{"formula": "CdI2-type silicon disulfide", "xc": "r2SCAN+D3(BJ)", "calculated electronic band gap [eV]": 1.73}
{"formula": "zinc-blende CdTe", "sg": "F-43m", "xc": "PBEsol", "hole effective mass (harmonic mean over directions) [mₑ]": 0.136, "G_Hill [GPa]": 14.03, "VRH Young's modulus [GPa]": 37.84, "elastic tensor component C11 [GPa]": 52.95, "elastic tensor component C12 [GPa]": 35.96, "experimental value": "hole mass = 0.72 mₑ (of the heavy hole), shear modulus = 14.2 GPa, Young's modulus = 37 GPa (zincblende), C11 = 53.8 GPa (single crystal, 300 K), C12 = 36.81 GPa (zincblende, 298 K)"}